{"compound": "In2SnS", "space_group": "R-3m", "method": "r2SCAN", "remark": "without LO-TO splitting", "ω_max(Γ) [cm-1]": 134}
{"compound": "WRu3", "space_group": "Cmmm", "system": "constrained to the WMo3 lattice", "method": "HSE06", "computed bandgap [eV]": 0.00}
{"compound": "CsInSe", "space_group": "Cmcm", "method": "PET-MAD-S 1.6 (machine-learned potential)", "mean atomic volume [Å3/atom]": 36.5}
{"compound": "NbW2Mo", "space_group": "F-43m", "method": "PBEsol", "mean atomic volume [Å3/atom]": 16.0}
{"compound": "CoB", "space_group": "P63/mmc", "system": "on the lattice of IrB", "method": "HSE06", "net spin moment [μB per atom]": 0.65}
{"compound": "SrMg3Cu2", "space_group": "P6/mmm", "method": "rev-vdW-DF2", "average DOS within approximately ±0.2 eV of the Fermi level [states/eV per atom]": 0.567}
{"compound": "vanadium(II) sulfide", "space_group": "Pnma", "method": "HSE06", "mean atomic volume [Å3/atom]": 13.3, "observed": "volume = 14.11 Å³/atom (diffraction)"}
{"compound": "HfTe4", "space_group": "P4/mcc", "method": "LDA", "E_form [eV per atom]": -0.51}
{"compound": "ZrAuAl", "space_group": "P6_3/mmc", "method": "PBEsol", "remark": "without LO-TO splitting", "ω_max(Γ) [cm-1]": 317}
{"compound": "NaAu3TiS4", "space_group": "P-43m", "method": "r2SCAN", "remark": "doubtful", "one-third of the trace of the high-frequency dielectric tensor": 7.218, "polarization-averaged long-wavelength refractive index": 2.687}
{"compound": "Ca3PbS4", "space_group": "P4/mmm", "system": "at 8 gigapascals", "method": "r2SCAN", "remark": "without LO-TO splitting", "ω_max(Γ) [cm-1]": 309}
{"compound": "Ag5InSb", "space_group": "P4/mmm", "method": "PET-OMat-S (machine-learned potential)", "incompressibility [GPa]": 66}
{"compound": "Ta2TiCN2", "space_group": "Ama2", "method": "PBEsol", "Debye temperature ΘD from the average sound velocity [K]": 508.2}
{"compound": "SrMgZn2Ge2", "space_group": "P-3m1", "system": "ε_biax = -2.4% in the (0001) plane, all other strains zero", "method": "PET-MAD-S 1.6 (machine-learned potential)", "remark": "without LO-TO splitting", "ω_max(Γ) [cm-1]": 249}
{"compound": "cinnabar (mercury(II) sulfide)", "space_group": "P3_221", "system": "biaxial ε∥ = -1.6%, (11-20) plane", "method": "PET-MAD-S 1.6+D3(BJ) (machine-learned potential)", "mean atomic volume [Å3/atom]": 23.5, "observed": "unstrained HgS (P3221): volume = 23.55 Å³/atom (diffraction)"}
{"compound": "LaNiPdAs2", "space_group": "I-4m2", "system": "+1.5% biaxial strain in the (110) plane, other dimensions held", "method": "HSE06", "remark": "without LO-TO splitting", "ω_max(Γ) [cm-1]": 218}